Computed values

Measurements on Tl4GeS4 (Cc) find a volume of 27.51 Å³/atom (diffraction). According to r2SCAN meta-GGA, Tl4GeS4 (space group Cc) has a mean atomic volume of 28.7 Å³ per atom.
At the r2SCAN+rVV10 level, Ag2HgSiTe2Se2 (space group C2) shows a mean atomic volume of 27.6 Å³ per atom.
According to r2SCAN meta-GGA, Mg2ZnWO6 (space group R3) has a mean atomic volume of 10.6 Å³ per atom.
According to r2SCAN meta-GGA, SrBiO5N (space group #63) has a mean atomic volume of 15.3 Å³ per atom.
At the r2SCAN+U level, CrLi2NaO4 (space group #121) shows a mean atomic volume of 11.2 Å³ per atom.
According to r2SCAN meta-GGA, Cd2Cu2Ba2S5 (space group #12) has a mean atomic volume of 23.3 Å³ per atom.
At the r2SCAN meta-GGA level, KTP-type KSnO5As shows a mean atomic volume of 15.6 Å³ per atom.
According to r2SCAN+rVV10, Tl16Hg7OsTe16 (space group P1) has a mean atomic volume of 32.7 Å³ per atom.
At the r2SCAN+rVV10 level, Ag2In2TeSe3 (space group C2) shows a mean atomic volume of 29.0 Å³ per atom.
At the r2SCAN meta-GGA level, ThCu2Na2S4 (space group #12) shows a mean atomic volume of 20.9 Å³ per atom.
According to r2SCAN+rVV10, Zn4CdSe5 (space group #119) has a mean atomic volume of 23.6 Å³ per atom.
According to r2SCAN meta-GGA, MnGe15Te8Se8 (space group #1) has a mean atomic volume of 25.7 Å³ per atom.
According to r2SCAN+rVV10, MgNa2Br4 (space group #139) has a mean atomic volume of 28.9 Å³ per atom.
According to r2SCAN meta-GGA, Mo5La36TeO72 (space group #2) has a mean atomic volume of 16.0 Å³ per atom.
According to r2SCAN+rVV10, In7WSe20 (space group P1) has a mean atomic volume of 28.0 Å³ per atom.
At the r2SCAN meta-GGA level, CuPt2Sr3 (space group #62) shows a mean atomic volume of 26.8 Å³ per atom.
At the r2SCAN+rVV10 level, Cd3SrO4 (space group #65) shows a mean atomic volume of 13.8 Å³ per atom.
At the r2SCAN+rVV10 level, Al4La (space group #139) shows a mean atomic volume of 21.1 Å³ per atom.
At the r2SCAN+rVV10 level, NiLi2OF2 (space group #129) shows a mean atomic volume of 8.4 Å³ per atom.
At the r2SCAN meta-GGA level, AlCa2O3Cl (space group #129) shows a mean atomic volume of 13.8 Å³ per atom.
At the HSE06+D3 level, InAlAs2 (space group R3m) shows a mean atomic volume of 24.6 Å³ per atom.
At the r2SCAN+U level, MnB2O4 (space group #60) shows a mean atomic volume of 10.2 Å³ per atom.
According to r2SCAN meta-GGA, In2CuNa2 (space group #166) has a mean atomic volume of 21.4 Å³ per atom.
At the DFT (PBEsol) level, MoHfGe (space group #62) shows a mean atomic volume of 16.8 Å³ per atom.
At the r2SCAN meta-GGA level, Zn2LaPN4 (space group #121) shows a mean atomic volume of 11.9 Å³ per atom.
At the r2SCAN+rVV10 level, Zn8TeSe7 (space group #216) shows a mean atomic volume of 23.1 Å³ per atom.
At the HSEsol level, Rh8BaK7Rb16Cl48 (space group #8) shows a mean atomic volume of 32.4 Å³ per atom.
According to r2SCAN+rVV10, Sc4SiS2 (space group #63) has a mean atomic volume of 19.1 Å³ per atom.
According to r2SCAN+U, BaSr4O5 (space group R-3m) has a mean atomic volume of 17.9 Å³ per atom.
At the r2SCAN meta-GGA level, TlHgPr (space group #189) shows a mean atomic volume of 27.6 Å³ per atom.
According to r2SCAN+U, V2Cu2CaO8 (space group #14) has a mean atomic volume of 13.0 Å³ per atom.
According to HSE06 hybrid DFT, Sr7Ti6Ir2VO24 (space group P1) has a mean atomic volume of 11.8 Å³ per atom.